Relaxed structures from a DFT study of P on N's site in Si3N4 (P31c)

They can include metastable forms and reference structures, such as a clean host or a free molecule. Learned potentials proposed many of the starting structures, and made any amorphous part.

A periodic cell (N47PSi36, charge -4), relaxed in r2SCAN with forces of up to 0.22 eV/Å left:
84
Lattice="3.8763 -6.7139 5.6197 -7.7525 0 5.6197 -3.8763 -6.7139 -5.6197" pbc="T T T"
P -3.874 -6.712 -4.911
N -2.555 -8.933 -2.537
N -6.458 -6.75 -2.534
N -2.614 -4.464 -2.537
N -5.011 -9.35 -1.295
N -3.875 -6.714 -1.321
N -1.024 -6.376 -1.291
N -5.591 -4.414 -1.294
N -1.705 -11.106 -1.23
Si -3.539 -8.418 -1.236
N -8.766 -6.398 -1.23
Si -5.52 -6.155 -1.235
Si -2.569 -5.57 -1.235
N -1.157 -2.639 -1.232
Si -1.342 -9.935 -0.03
Si -6.136 -9.628 0.005
Si -7.933 -7.297 -0.029
Si -0.221 -7.214 0.007
Si -5.269 -3.3 0.006
Si -2.352 -2.909 -0.03
N -2.639 -8.772 0.188
N -6.277 -6.756 0.19
N -2.711 -4.613 0.189
N -5.535 -9.037 1.536
N -1.036 -6.992 1.538
N -5.055 -4.115 1.538
N -1.136 -10.595 1.554
Si -2.555 -7.825 1.627
Si -5.498 -7.304 1.627
N -8.608 -7.144 1.554
N -3.876 -6.715 1.598
Si -3.575 -5.015 1.627
N -1.88 -2.402 1.552
Si 0.352 -11.545 1.656
Si -10.176 -7.959 1.656
Si -1.802 -0.637 1.659
N -3.875 -11.173 2.511
N -7.735 -4.487 2.51
N -0.015 -4.486 2.509
Si -4.179 -12.866 2.845
Si -2.306 -10.505 2.793
Si -7.942 -6.18 2.794
Si 1.602 -3.901 2.844
Si -1.378 -3.46 2.792
Si -9.049 -3.378 2.842
Si -5.242 -10.159 2.854
Si -0.212 -6.175 2.854
Si -6.174 -3.811 2.854
N -2.674 -8.825 3.026
N -6.303 -6.702 3.026
N -2.649 -4.619 3.025
N -6.471 -11.315 3.086
N 1.402 -6.662 3.087
N -6.561 -2.169 3.086
N -5.033 -9.248 4.329
N -1.102 -6.449 4.331
N -5.49 -4.446 4.331
N -3.875 -6.715 4.362
Si -3.549 -8.393 4.455
Si -5.491 -6.159 4.456
Si -2.586 -5.593 4.455
Si -6.544 -12.438 4.624
Si 2.412 -6.162 4.623
Si -7.5 -1.546 4.622
N -0.067 -8.978 5.291
N -7.74 -8.879 5.291
N -3.819 -2.284 5.291
Si -6.144 -9.501 5.644
Si -0.326 -7.285 5.645
Si -5.155 -3.355 5.643
N -6.413 -11.118 5.892
N -2.657 -8.853 5.852
N -6.336 -6.702 5.853
N 1.21 -6.71 5.892
N -2.633 -4.589 5.851
N -6.421 -2.312 5.89
N -3.875 -6.713 6.947
N -5.519 -8.944 7.191
N -1.121 -7.026 7.192
N -4.983 -4.17 7.192
Si -2.641 -7.851 7.338
Si -5.476 -7.214 7.34
Si -3.509 -5.076 7.336
N -3.879 -6.72 9.322

A periodic cell (N47PSi36, charge -3, atomic moments summing to 0.4 μB), relaxed in r2SCAN with forces of up to 0.24 eV/Å left:
84
Lattice="3.8763 -6.7139 5.6197 -7.7525 0 5.6197 -3.8763 -6.7139 -5.6197" pbc="T T T"
P -3.892 -6.707 -4.809
N -6.447 -6.756 -2.552
N -2.612 -4.479 -2.556
N -2.541 -8.939 -2.528
N -5.009 -9.349 -1.297
N -3.872 -6.718 -1.322
N -1.023 -6.373 -1.292
N -5.591 -4.421 -1.299
N -1.707 -11.094 -1.23
Si -3.533 -8.422 -1.23
N -8.78 -6.405 -1.228
Si -5.516 -6.16 -1.237
Si -2.567 -5.571 -1.233
N -1.153 -2.618 -1.228
Si -1.346 -9.921 -0.033
Si -6.134 -9.627 0.002
Si -7.931 -7.301 -0.023
Si -0.223 -7.211 0.004
Si -5.27 -3.311 0.001
Si -2.355 -2.912 -0.033
N -2.64 -8.767 0.196
N -6.277 -6.757 0.188
N -2.711 -4.613 0.189
N -5.536 -9.036 1.533
N -1.032 -6.995 1.537
N -5.053 -4.111 1.537
Si 0.33 -11.517 1.646
N -1.147 -10.592 1.55
Si -2.555 -7.822 1.635
Si -5.498 -7.302 1.63
N -8.614 -7.133 1.558
N -3.876 -6.712 1.602
Si -3.574 -5.014 1.631
N -1.876 -2.403 1.554
Si -1.843 -0.66 1.635
Si -10.153 -7.983 1.669
N -3.875 -11.181 2.507
N -7.734 -4.477 2.512
N -0.016 -4.483 2.501
Si -4.179 -12.869 2.841
Si -2.311 -10.503 2.797
Si -5.233 -10.155 2.841
Si -7.939 -6.171 2.799
Si -0.209 -6.172 2.844
Si 1.599 -3.909 2.838
Si -1.379 -3.466 2.798
Si -9.048 -3.376 2.844
Si -6.17 -3.812 2.852
N -2.678 -8.825 3.03
N -6.303 -6.697 3.028
N -2.651 -4.619 3.029
N -6.463 -11.324 3.072
N 1.418 -6.639 3.083
N -6.561 -2.159 3.089
N -5.036 -9.257 4.325
N -1.099 -6.451 4.322
N -5.49 -4.441 4.33
N -3.876 -6.717 4.385
Si -3.554 -8.395 4.456
Si -5.491 -6.155 4.456
Si -2.584 -5.597 4.453
Si -6.521 -12.383 4.59
Si 2.391 -6.112 4.644
Si -7.46 -1.575 4.618
N -0.069 -8.991 5.274
N -7.743 -8.877 5.282
N -3.817 -2.282 5.286
Si -6.151 -9.492 5.631
Si -0.339 -7.305 5.622
Si -5.14 -3.362 5.642
N -2.629 -4.592 5.849
N -6.439 -11.125 5.861
N -2.658 -8.861 5.85
N -6.336 -6.7 5.851
N 1.217 -6.743 5.854
N -6.41 -2.308 5.884
N -3.872 -6.723 7.018
N -5.535 -8.953 7.187
N -1.107 -7.035 7.182
N -4.983 -4.173 7.19
Si -2.627 -7.867 7.318
Si -5.494 -7.218 7.326
Si -3.507 -5.069 7.317
N -3.89 -6.706 9.45

A periodic cell (N47PSi36, charge +2), relaxed in r2SCAN with forces of up to 0.47 eV/Å left:
84
Lattice="3.8763 -6.7139 5.6197 -7.7525 0 5.6197 -3.8763 -6.7139 -5.6197" pbc="T T T"
N -3.871 -6.755 -3.975
N -2.635 -8.847 -2.587
N -6.321 -6.696 -2.596
N -2.575 -4.617 -2.601
N -5.201 -9.238 -1.469
Si -3.729 -8.342 -1.371
N -1.614 -11.195 -1.329
N -8.776 -6.367 -1.264
N -1.026 -6.412 -1.27
N -1.164 -2.607 -1.313
N -3.888 -6.654 -1.204
Si -5.52 -6.106 -1.175
Si -2.54 -5.575 -1.161
N -5.576 -4.391 -1.214
Si -6.21 -9.614 -0.142
Si -2.324 -2.872 -0.055
Si -1.099 -10.315 0.026
Si -7.982 -7.235 0.017
Si -0.25 -7.244 0.016
Si -5.239 -3.247 0.033
N -6.32 -6.743 0.211
N -2.666 -4.557 0.205
P -3.329 -9.225 0.524
N -5.122 -9.068 1.313
N -8.804 -6.983 1.525
N -1.034 -6.993 1.548
N -5.027 -4.063 1.55
N -1.688 -2.315 1.461
N -1.115 -10.882 1.642
Si -10.299 -7.852 1.622
Si -5.446 -7.208 1.607
Si -3.561 -4.949 1.636
Si -1.64 -0.588 1.623
Si 0.347 -11.79 1.701
N -3.857 -6.63 1.71
Si -2.54 -7.728 1.87
N -3.817 -11.184 2.541
N -7.722 -4.488 2.496
N 0.012 -4.467 2.512
Si -1.379 -3.459 2.706
Si -4.077 -12.884 2.816
Si -5.163 -10.192 2.836
Si -7.974 -6.17 2.809
Si -0.206 -6.15 2.829
Si -6.166 -3.812 2.819
Si 1.588 -3.832 2.816
Si -9.071 -3.446 2.79
Si -2.254 -10.518 2.892
N -6.492 -11.279 2.991
N -6.334 -6.774 3.007
N 1.411 -6.732 3.011
N -2.627 -4.605 3.015
N -6.517 -2.133 3.056
N -2.611 -8.828 3.184
N -5.079 -9.31 4.331
N -1.031 -6.396 4.344
N -5.56 -4.423 4.341
Si -6.457 -12.304 4.421
Si -5.512 -6.159 4.442
Si 2.254 -6.214 4.419
Si -2.562 -5.592 4.439
Si -3.58 -8.412 4.548
N -3.88 -6.716 4.482
Si -7.433 -1.723 4.459
N -7.87 -8.943 5.349
N -0.024 -8.934 5.293
N -3.89 -2.224 5.399
Si -6.233 -9.558 5.617
Si -0.228 -7.252 5.622
Si -5.246 -3.301 5.632
N -6.729 -11.246 5.782
N -6.341 -6.787 5.818
N 1.419 -6.727 5.825
N -2.66 -4.559 5.813
N -6.514 -2.144 5.845
N -2.66 -8.839 5.912
N -5.561 -9.043 7.128
N -1.027 -6.995 7.16
Si -3.562 -5.011 7.238
N -5.039 -4.112 7.153
Si -2.551 -7.825 7.302
Si -5.501 -7.307 7.252
N -3.874 -6.708 7.275
N -3.86 -6.74 10.065

A periodic cell (N47PSi36, charge -2), relaxed in r2SCAN with forces of up to 0.12 eV/Å left:
84
Lattice="3.8763 -6.7139 5.6197 -7.7525 0 5.6197 -3.8763 -6.7139 -5.6197" pbc="T T T"
N -3.862 -6.716 -3.99
N -2.639 -8.812 -2.605
N -6.322 -6.643 -2.622
N -2.59 -4.616 -2.595
N -5.315 -9.078 -1.515
N -1.515 -11.116 -1.313
Si -3.679 -8.415 -1.259
N -8.77 -6.438 -1.264
N -0.996 -6.394 -1.275
N -5.548 -4.396 -1.253
N -1.145 -2.631 -1.297
N -3.868 -6.692 -1.202
Si -5.5 -6.129 -1.173
Si -2.533 -5.612 -1.173
Si -6.09 -9.646 -0.008
Si -7.945 -7.298 0.003
Si -5.218 -3.267 0.008
Si -2.31 -2.895 -0.04
Si -1.437 -9.91 0.066
Si -0.302 -7.309 0.054
N -6.316 -6.733 0.215
N -2.668 -4.58 0.197
P -3.602 -9.794 0.368
Si -2.489 -7.964 1.483
N -8.76 -7.013 1.529
N -5.008 -4.099 1.535
N -1.68 -2.303 1.453
Si 0.338 -11.726 1.646
N -1.103 -10.81 1.584
Si -10.291 -7.83 1.625
Si -5.498 -7.302 1.65
N -0.995 -6.925 1.593
N -3.857 -6.769 1.616
Si -3.55 -5.075 1.619
Si -1.624 -0.566 1.625
N -5.784 -9.007 1.65
N -7.729 -4.471 2.481
N -3.886 -11.165 2.619
N 0.008 -4.403 2.606
Si -4.096 -12.86 2.831
Si -2.277 -10.505 2.831
Si -7.955 -6.16 2.814
Si -6.153 -3.836 2.813
Si -9.083 -3.45 2.795
Si -1.411 -3.404 2.766
Si -5.271 -10.138 2.862
Si -0.202 -6.105 2.852
Si 1.613 -3.793 2.865
N -6.495 -11.353 3.032
N -6.308 -6.651 3.023
N 1.439 -6.669 3.04
N -2.629 -4.629 2.995
N -6.521 -2.143 3.028
N -2.576 -8.819 3.069
N -5.017 -9.324 4.375
Si -3.527 -8.412 4.435
N -1.022 -6.384 4.371
Si 2.291 -6.102 4.443
Si -2.569 -5.6 4.436
N -5.567 -4.403 4.357
Si -6.422 -12.324 4.467
N -3.88 -6.721 4.453
Si -5.515 -6.145 4.472
Si -7.42 -1.719 4.453
N -7.738 -8.971 5.303
N 0.001 -8.934 5.302
N -3.855 -2.261 5.333
Si -6.18 -9.605 5.629
Si -0.207 -7.238 5.624
Si -5.195 -3.279 5.631
N -6.35 -6.755 5.838
N 1.436 -6.704 5.823
N -2.74 -4.6 5.814
N -6.49 -2.125 5.832
N -6.496 -11.307 5.85
N -2.624 -8.825 5.856
N -5.568 -9.027 7.165
N -1.017 -7.007 7.163
N -5.044 -4.093 7.167
Si -2.554 -7.831 7.268
Si -5.526 -7.287 7.261
N -3.882 -6.722 7.276
Si -3.577 -5.014 7.266
N -3.851 -6.742 10.087

A periodic cell (N47PSi36, charge -1, atomic moments summing to 0.4 μB), relaxed in r2SCAN with forces of up to 0.47 eV/Å left:
84
Lattice="3.8763 -6.7139 5.6197 -7.7525 0 5.6197 -3.8763 -6.7139 -5.6197" pbc="T T T"
N -3.86 -6.741 -3.986
N -2.643 -8.838 -2.612
N -6.326 -6.662 -2.614
N -2.585 -4.624 -2.584
N -1.491 -11.184 -1.364
N -5.266 -9.166 -1.445
Si -3.682 -8.388 -1.297
N -8.777 -6.412 -1.273
N -1.001 -6.389 -1.276
N -1.156 -2.629 -1.293
N -3.888 -6.683 -1.208
Si -5.515 -6.114 -1.175
Si -2.539 -5.615 -1.152
N -5.554 -4.385 -1.248
Si -1.275 -10.122 0.007
Si -6.217 -9.587 -0.037
Si -7.975 -7.264 -0.002
Si -0.31 -7.284 0.05
Si -5.228 -3.255 0.013
Si -2.312 -2.895 -0.026
N -6.335 -6.732 0.207
N -2.671 -4.579 0.212
P -3.253 -9.558 0.367
N -8.78 -7.011 1.526
N -5.024 -4.082 1.538
N -1.682 -2.312 1.481
N -1.087 -10.867 1.598
N -5.689 -9.023 1.559
Si -10.297 -7.85 1.618
Si -2.521 -7.83 1.586
Si -5.516 -7.291 1.64
N -0.984 -6.955 1.615
Si -3.571 -5.034 1.631
Si -1.627 -0.575 1.631
Si 0.363 -11.764 1.667
N -3.896 -6.717 1.655
N -7.737 -4.473 2.473
N -3.868 -11.156 2.606
N 0.012 -4.434 2.597
Si -4.091 -12.849 2.825
Si -2.267 -10.494 2.838
Si -5.251 -10.138 2.83
Si -7.97 -6.158 2.809
Si -6.17 -3.829 2.807
Si 1.611 -3.818 2.836
Si -9.088 -3.45 2.799
Si -1.402 -3.432 2.774
Si -0.193 -6.129 2.877
N -6.494 -11.332 3.021
N -6.334 -6.682 3.023
N 1.434 -6.71 3.037
N -2.638 -4.623 3.008
N -6.529 -2.141 3.032
N -2.582 -8.799 3.094
N -5.046 -9.303 4.349
N -5.581 -4.413 4.346
N -1.025 -6.383 4.386
Si 2.292 -6.17 4.43
Si -2.569 -5.593 4.446
Si -6.43 -12.315 4.451
Si -3.545 -8.402 4.459
N -3.887 -6.708 4.471
Si -5.528 -6.153 4.462
Si -7.428 -1.727 4.451
N -7.775 -8.966 5.337
N -0.002 -8.934 5.313
N -3.921 -2.232 5.305
Si -6.185 -9.596 5.626
Si -0.211 -7.244 5.636
Si -5.239 -3.287 5.617
N -6.529 -11.3 5.839
N -6.362 -6.762 5.835
N 1.439 -6.719 5.824
N -2.695 -4.565 5.817
N -6.522 -2.145 5.837
N -2.638 -8.822 5.867
N -5.041 -4.099 7.144
N -5.564 -9.032 7.156
N -1.022 -6.999 7.168
Si -2.556 -7.825 7.276
Si -5.521 -7.295 7.252
N -3.882 -6.711 7.272
Si -3.566 -5.008 7.258
N -3.842 -6.751 10.083
